Simulation summary

RbMgBiCl6 (P312) by PET-OMAD-S (machine-learned potential) (remark: without LO-TO splitting) → highest zone-center phonon 282 cm-1
SrAl2H2 (P-3m1) by PET-OMAD-S (machine-learned potential) (remark: without LO-TO splitting) → highest zone-center phonon 1278 cm-1
SrRuFeB2 (I-4m2) by SevenNet-l3i5 (machine-learned potential) (remark: without LO-TO splitting) → highest zone-center phonon 534 cm-1
Mo2VSi3 (Amm2) by SevenNet-l3i5 (machine-learned potential) (remark: without LO-TO splitting) → highest zone-center phonon 388 cm-1
1T-HfSe2 (P-3m1), at 1 GPa by rev-vdW-DF2 (remark: without LO-TO splitting) → highest zone-center phonon 218 cm-1
In3GaSe3S (R3m) by PET-OMat-S+D3(BJ) (machine-learned potential) (remark: without LO-TO splitting) → highest zone-center phonon 266 cm-1
Ti2Rh (I4/mmm) by GGA-PBEsol (remark: without LO-TO splitting) → highest zone-center phonon 346 cm-1
TaO (R-3m), at 4 GPa by GGA-PBEsol (remark: without LO-TO splitting) → highest zone-center phonon 344 cm-1
Y3Zn2Si (P4/mmm), on the lattice of Y3Zn2Ga by SevenNet-0 (machine-learned potential) (remark: without LO-TO splitting) → highest zone-center phonon 195 cm-1
InPO4 (I-4) by GGA-PBEsol (remark: without LO-TO splitting) → highest zone-center phonon 1019 cm-1
NS2 (Im-3) by PET-OMat-S+D3(BJ) (machine-learned potential) (remark: without LO-TO splitting) → highest zone-center phonon 1236 cm-1
C54 TiSi2 (Fddd), +1.2% uniaxial strain along [100] by r²SCAN (remark: without LO-TO splitting) → highest zone-center phonon 435 cm-1
CsNa2BiBr6 (R3) by GGA-PBEsol (remark: without LO-TO splitting) → highest zone-center phonon 167 cm-1
beta-GaN, -1.2% biaxial strain in the (110) plane by PBEsol+D3(BJ) (remark: without LO-TO splitting) → highest zone-center phonon 569 cm-1 [measured: unstrained GaN (F-43m): highest zone-centre phonon 552 cm⁻¹]
KCuS (Cmcm) by r²SCAN (remark: without LO-TO splitting) → highest zone-center phonon 246 cm-1
Mg6Ir2Cu (P-3m1) by GGA-PBEsol (remark: without LO-TO splitting) → highest zone-center phonon 342 cm-1